| Compound | Space group | Functional | Result | expt. |
|---|---|---|---|---|
| palladium titanium fluoride (PdTiF6) | R-3 | DFT (r2SCAN) | maximum local moment m_max 1.45 μ_B; saturation magnetisation μ_0M_s 0.00 T; energy change from FM to the most stable non-FM ordering -9 meV per magnetic atom | - |
| Cs2RbMnO4 | P21/m | r²SCAN+U | relative mass loss Δm/m0 for the first O2 release step 1.4 % | - |
| thallium cadmium fluoride | I4/mcm | DFT (PBE) | mean atomic volume 17.8 Å³/atom | - |
| MnTiO4 | Pmn21 | DFT (r2SCAN) | maximum local moment m_max 2.46 μ_B; saturation magnetisation μ_0M_s 0.00 T; energy change from FM to the most stable non-FM ordering -30 meV per magnetic atom | - |
| VCa2Br3Cl3 | P2/m | DFT (PBE) | maximum local moment m_max 2.45 μ_B; saturation magnetisation μ_0M_s 0.12 T; energy change from FM to the most stable non-FM ordering 0.0 meV per magnetic atom | - |
| lanthanum nickel telluride (La9Ni2Te8) | R-3m | DFT (r2SCAN) | mean atomic volume 31.8 Å³/atom | - |
| γ-cadmium hydroxide | - | r²SCAN+rVV10 | calculated band gap Eg 2.26 eV | Cd(OH)2 (P-3m1): band gap 4.45 eV (nanostructure, 40 nm, optical absorption) |
| Mo2Be10C7 | R-3m | DFT (r2SCAN) | density 4.31 g/cc; decomposition energy (negative if stable) 19 meV/atom; atomisation energy per atom 5.64 eV atom⁻¹; electronic DOS g(EF) 0.08 per eV per atom | - |
| tin iodide (SnI3) | R-3 | hybrid DFT (HSE06) | calculated band gap Eg 0.77 eV | - |
| NiPbSi2O6 | C2/c | r²SCAN+U | mean atomic volume 11.7 Å³/atom | - |
| AgCs2AsSe4 | Fddd | hybrid DFT (HSE06) | calculated band gap Eg 1.75 eV | - |
| Gd3CNH2 | R3m | DFT (r2SCAN) | formation energy -0.89 eV atom⁻¹ | - |